DFT results

At the rigid-ion Morse (force field) level, SnSi<sub>2</sub>O<sub>6</sub> (C2) (uniaxial strain ∥ [100]: +3%, transverse dimensions constant) (remark: without LO-TO splitting) shows a highest zone-center phonon of 1007 cm⁻¹.
At the SevenNet-l3i5 (machine-learned potential) level, Ru<sub>4</sub>RhCo<sub>3</sub> (Pmm2) (remark: without LO-TO splitting) shows a highest zone-center phonon of 297 cm⁻¹.
At the DFT (PBE) level, AgBiO<sub>2</sub> (P4mm) (fixed AuBiO<sub>2</sub> cell) (remark: without LO-TO splitting) shows a highest zone-center phonon of 362 cm⁻¹.
According to DFT (PBEsol), SnPb2Si3Ge6 (P31m) (-2.4% biaxial strain in the (0001) plane, other dimensions held) (remark: without LO-TO splitting) has a highest zone-center phonon of 364 cm⁻¹.
According to PBE+D3, wurtzite InSb (+1.6% uniaxial deformation along [1-100]) (remark: without LO-TO splitting) has a highest zone-center phonon of 173 cm⁻¹. Measurements on unstrained InSb (zincblende, F-43m) find a highest zone-centre phonon of 179.6 cm⁻¹ (300 K, polarized micro-Raman).
According to PET-OMat-S (machine-learned potential), MnCoPtNi (Pmmm) (remark: without LO-TO splitting) has a highest zone-center phonon of 243 cm⁻¹.
At the DFT (PBEsol) level, HfFe<sub>2</sub> (Fd-3m) (remark: without LO-TO splitting) shows a highest zone-center phonon of 364 cm⁻¹.
According to DFT (PBE), WC-type MoN (P-6m2) (remark: without LO-TO splitting) has a highest zone-center phonon of 479 cm⁻¹.
According to r2SCAN meta-GGA, A7 Sb (-2.25% uniaxial deformation along [1-100]) (remark: without LO-TO splitting) has a highest zone-center phonon of 159 cm⁻¹. Experimentally, unstrained Sb (R-3m) has a highest zone-centre phonon of 150.8 cm⁻¹ (single crystal, 290 K, femtosecond pump-probe reflectivity).
At the DFT (PBE) level, B2 AlNi (Pm-3m) (remark: without LO-TO splitting) shows a highest zone-center phonon of 290 cm⁻¹.
According to DFT (PBEsol), ordered Mg<sub>0.5</sub>Zn<sub>0.5</sub>O (R-3m) (+1.6% isotropic strain within the (0001) plane) (remark: without LO-TO splitting) has a highest zone-center phonon of 520 cm⁻¹.
At the MACE-MPA-0 (machine-learned potential) level, Zr<sub>2</sub>Mo<sub>2</sub>InTe<sub>8</sub> (Imm2) (remark: without LO-TO splitting) shows a highest zone-center phonon of 202 cm⁻¹.
At the DFT-LDA level, rocksalt VC (Fm-3m) (under an applied pressure of 5 GPa) (remark: without LO-TO splitting) shows a highest zone-center phonon of 593 cm⁻¹.
At the DFT-LDA level, BaFCl (F-43m) (remark: without LO-TO splitting) shows a highest zone-center phonon of 219 cm⁻¹.
At the r2SCAN meta-GGA level, Li<sub>3</sub>VO<sub>4</sub> (Pmn2<sub>1</sub>) (remark: without LO-TO splitting) shows a highest zone-center phonon of 853 cm⁻¹. In experiments on it, the highest zone-centre phonon is 884 cm⁻¹ (powder, infrared absorption).
At the DFT (PBE) level, CdPbS<sub>2</sub> (P4/mmm) (under an applied pressure of 4 GPa) (remark: without LO-TO splitting) shows a highest zone-center phonon of 203 cm⁻¹.
According to DFT (PBEsol), PbCd<sub>2</sub>SeTe<sub>2</sub> (Cm) (remark: without LO-TO splitting) has a highest zone-center phonon of 176 cm⁻¹.
According to MACE-MPA-0 (machine-learned potential), IrPt7Si8 (Pm) (remark: without LO-TO splitting) has a highest zone-center phonon of 384 cm⁻¹.
At the SevenNet-l3i5 (machine-learned potential) level, Ti<sub>3</sub>Co<sub>3</sub>Ge<sub>2</sub>Si (P-6) (remark: without LO-TO splitting) shows a highest zone-center phonon of 371 cm⁻¹.
According to SevenNet-l3i5+D3(BJ) (machine-learned potential), ordered Na<sub>0.5</sub>Li<sub>0.5</sub>Ta<sub>0.5</sub>Nb<sub>0.5</sub>O<sub>3</sub> (R3) (remark: without LO-TO splitting) has a highest zone-center phonon of 897 cm⁻¹.
According to DFT (PBEsol), chalcopyrite MgSiN<sub>2</sub> (I-42d) (+1% uniaxial deformation along [110]) (remark: without LO-TO splitting) has a highest zone-center phonon of 864 cm⁻¹. In experiments on unstrained MgSiN2 (wurtzite-derived orthorhombic, Pna21), the highest zone-centre phonon is 1026 cm⁻¹ (powder, Raman).
According to SevenNet-l3i5 (machine-learned potential), Mg2CdPAs (P3m1) (+1.2% biaxial strain in the (0001) plane) (remark: without LO-TO splitting) has a highest zone-center phonon of 272 cm⁻¹.
According to rigid-ion Morse (force field), TiSiO4 (Cmmm) (+1.5% biaxial strain in the (010) plane, other dimensions held) (remark: without LO-TO splitting) has a highest zone-center phonon of 919 cm⁻¹.
At the MACE-MPA-0 (machine-learned potential) level, KCu<sub>2</sub>AuO<sub>2</sub> (Imm2) (remark: without LO-TO splitting) shows a highest zone-center phonon of 650 cm⁻¹.